Computed values

Crystal & Space group & Case & Method & V/N [Å³/atom] & experimental value \\
\hline
ScCu7O12 & Im-3 & - & MACE-MPA-0 (machine-learned potential) & 9.7 & - \\
monoclinic KRbGe2H6 & No. 6 & - & LDA & 15.4 & - \\
rhombohedral AlIn6As6P & No. 160 & -1% biaxial strain in the (0001) plane & PET-MAD-S 1.6 (machine-learned potential) & 26.8 & - \\
rhombohedral Hg2CdS2Se & No. 160 & - & vdW-DF-cx & 27.0 & - \\
LaOs2Zn2C & P4/mmm & - & PET-OMat-S (machine-learned potential) & 16.2 & - \\
monoclinic RuSr3O6 & No. 12 & -1% uniaxial strain along [100] & GGA-PBEsol & 14.4 & - \\
orthorhombic In4NP3 & No. 25 & - & GFN1-xTB (tight binding) & 24.1 & - \\
BaAl2O4 & P6322 & -1.2% uniaxial strain along [0001] & r²SCAN & 14.8 & unstrained BaAl2O4 (P6322): volume = 14.88 Å³/atom (diffraction) \\